compound; symmetry; system; experiment; theory; remark; result
Ba2MgIrO6; Fm-3m; on the lattice of Sr2MgIrO6; -; DFT-PBE; -; "mean nearest-neighbour distance 2.124 angstrom; avg. NN distance at the Ba site (12 neighbors) 2.813 angstrom"
SnGeBi4Se8; C2/m; -; -; vdW-DF-C09; -; volume 27.4 Å³ per atom
monoclinic rubidium fluorosulfite; P21/m; -; -; DFT-PBEsol; -; "min. S–1NN distance 1.477 angstrom; maximum first-shell bond length around sulfur 1.477 angstrom"
SiO2; P6222; +3% uniaxial strain along [1-100]; unstrained SiO2 (P6222): volume 13.23 Å³/atom (diffraction); BKS (force field); -; volume 13.9 Å³ per atom
trigonal titanium dioxide; P3121; -2% (0001) biaxial strain; -; Buckingham (force field); doubtful; "strain energy per atom 1.961 meV atom⁻¹; average in-plane stress (tensile positive) -0.731 GPa"
monoclinic WPtTe4; P2/m; -; -; r2SCAN+rVV10; -; "density 9.370 g/cm3; mean nearest-neighbour distance 2.703 angstrom; cell parameter a 5.921 angstrom; unit cell dimension b 3.769 angstrom; unit cell dimension c 7.069 angstrom; β angle of the conventional unit cell 92.54 degrees"
SnSi5C4Ge2; P3m1; +3% biaxial strain in the (10-10) plane, other dimensions held; -; GFN1-xTB (tight binding); -; "DOS within ~0.4 eV of EF 0.112 states/eV per atom; strain energy per atom 24.73 meV atom⁻¹; average in-plane stress (tensile positive) 8.052 GPa"
tetragonal NaCuS; P4/nmm; +3% (001) biaxial strain; -; PET-MAD-S 1.6 (machine-learned potential); -; volume 17.2 Å³ per atom
ZrHfP2Cl2; -; sheet; -; DFT-r2SCAN; doubtful; ionisation energy 7.02 eV
hexagonal LaH2F; P6/mmm; uniaxial [11-20] strain of +2%; -; DFT-PBEsol; -; "cell parameter a 4.142 angstrom; unit cell dimension c 4.608 angstrom; density 3.831 g/cm3; mean nearest-neighbour distance 2.326 angstrom; min. La–1NN distance 2.304 angstrom; maximum first-shell bond length around lanthanum 2.415 angstrom"
hexagonal ordered In0.5Ga0.5Se; P-6m2; +1.6% (0001) biaxial strain; -; PBEsol+D3(BJ); doubtful: the gap is so narrow that the bands may be inverted; effective mass of electrons 0.06 m_e
orthorhombic In5PS4Cl2; Amm2; -; -; PET-MAD-S 1.6 (machine-learned potential); without LO-TO splitting; ω_max(Γ) 520 cm⁻¹
tetragonal lead titanate; -; uniaxial [001] strain of -0.5%; unstrained PbTiO3 (P4mm): volume 12.67 Å³/atom (158 K, diffraction); DFT-PBEsol; -; volume 12.6 Å³ per atom
triclinic ordered LiAlSi0.5Ge1.5O6; P1; uniaxial [100] strain of -0.8%; -; rigid-ion Morse (force field); -; "strain energy per atom 0.320 meV atom⁻¹; σ (uniaxial, tension positive) -1.187 GPa"
rhombohedral Sc2PbSnO6; R-3; -; -; MACE-MPA-0 (machine-learned potential); -; "C44 44.49 GPa; Hill-averaged Poisson ratio 0.312; polycrystalline P-wave velocity 5.891 km/s; vt (polycrystal) 3.078 km/s; Debye temperature (elastic) 418.9 K"
cubic Ba2TiMnO6; Fm-3m; -; -; SevenNet-0 (machine-learned potential); not the ground state; "polycrystalline P-wave velocity 5.982 km/s; vt (polycrystal) 3.517 km/s; Debye temperature (elastic) 496.1 K"
trigonal Mg3Zn2CdO6; P31m; -; -; PBEsol+U; -; "GH 38.40 GPa; E_VRH 104.5 GPa; C11 180.8 GPa; C12 105.6 GPa; C13 96.36 GPa"
Co4Fe2InGe; P4/nmm; -; -; WC; doubtful: the average over energy may be far from the value at the Fermi level itself, and can even change the other way; "DOS within ~0.4 eV of EF 0.613 states/eV per atom; electron spin polarization in an energy window around EF -31.69 %"
orthorhombic BiSbSe4; Cmcm; -; -; DFT-PBEsol; -; volume 32.3 Å³ per atom
cubic WVF6Cl2; Fm-3m; -; -; DFT-PBE; -; "density 4.868 g/cm3; mean nearest-neighbour distance 2.141 angstrom; cell parameter a 8.304 angstrom; avg. NN distance at the W site (6 neighbors) 1.895 angstrom"
tetragonal NaAgClI; P4/mmm; -; -; PET-MAD-S 1.6 (machine-learned potential); -; volume 26.6 Å³ per atom
monoclinic ordered Hf0.5Ti0.5O2; C2; -2% (001) biaxial strain; -; optB88-vdW; -; "strain energy per atom 7.134 meV atom⁻¹; average in-plane stress (tensile positive) -3.991 GPa"
hexagonal ordered Hf0.5Ti0.5N; P-6m2; -3% equibiaxial strain in (10-10), other strain components zero; -; DFT-PBEsol; -; "mean nearest-neighbour distance 2.138 angstrom; min. N–1NN distance 2.117 angstrom; maximum first-shell bond length around nitrogen 2.204 angstrom"
tetragonal ordered Al0.75In0.25; I4/mmm; +1% (001) biaxial strain; -; DFT (LDA); "doubtful: the k-mesh, or the interpolation on it, may be too coarse; without LO-TO splitting"; ω_max(Γ) 252 cm⁻¹